{"compound": "monoclinic KTlCu4Nb2S8", "space_group": "#6", "system": "(100) biaxial strain, ε = +1%", "method": "MACE-MPA-0 (machine-learned potential)", "cell volume per atom [Å³/atom]": 25.0}
{"compound": "orthorhombic TaAl", "space_group": "#65", "method": "OFR2", "cell volume per atom [Å³/atom]": 16.4}
{"compound": "trigonal Cd3Mg3S5Te", "space_group": "#156", "method": "BEEF-vdW", "cell volume per atom [Å³/atom]": 26.4}
{"compound": "orthorhombic NbAsS", "space_group": "#71", "method": "DFT-HSE06", "cell volume per atom [Å³/atom]": 17.2}
{"compound": "tetragonal SnSiO4", "space_group": "#82", "system": "under 5 GPa", "method": "rigid-ion Morse (force field)", "remark": "doubtful: it relaxed to a cell whose proportions differ from the given one's by over 8%", "cell volume per atom [Å³/atom]": 13.6}
{"compound": "tetragonal B2AlP2As", "space_group": "#119", "method": "optB88-vdW", "cell volume per atom [Å³/atom]": 15.4}
{"compound": "hexagonal ScZrN", "space_group": "#187", "method": "r2SCAN-L", "cell volume per atom [Å³/atom]": 15.9}
{"compound": "trigonal TiSn3C4", "space_group": "#156", "method": "TM", "cell volume per atom [Å³/atom]": 15.2}
{"compound": "CsCl-type YCd", "method": "BLYP", "cell volume per atom [Å³/atom]": 27.5, "measured": "volume = 25.72 Å³/atom (diffraction)"}
{"compound": "cubic BaMg3Te4", "space_group": "#221", "method": "PET-OMAD-S (machine-learned potential)", "cell volume per atom [Å³/atom]": 31.0}
{"compound": "tetragonal KAgBr2", "space_group": "#129", "method": "r2SCAN+D3(BJ)-ATM", "cell volume per atom [Å³/atom]": 32.4}
{"compound": "tetragonal In2Al2PAs3", "space_group": "#115", "system": "(110) biaxial strain, ε = +2%", "method": "PET-MAD-S 1.6+D3(BJ) (machine-learned potential)", "cell volume per atom [Å³/atom]": 25.0}
{"compound": "InGa2Al3As6", "space_group": "P3m1", "method": "DFT-PBEsol", "cell volume per atom [Å³/atom]": 23.6}
{"compound": "2H-SiC", "space_group": "P63mc", "system": "+0.75% biaxial strain in the (11-20) plane", "method": "r2SCAN+rVV10", "cell volume per atom [Å³/atom]": 10.4, "measured": "unstrained SiC (P63mc): volume = 10.34 Å³/atom (diffraction)"}
{"compound": "BaSrMnWO6", "space_group": "F-43m", "method": "HSE12s", "cell volume per atom [Å³/atom]": 13.3}
{"compound": "rhombohedral ScAgSSe", "space_group": "#160", "method": "LAK", "cell volume per atom [Å³/atom]": 23.5}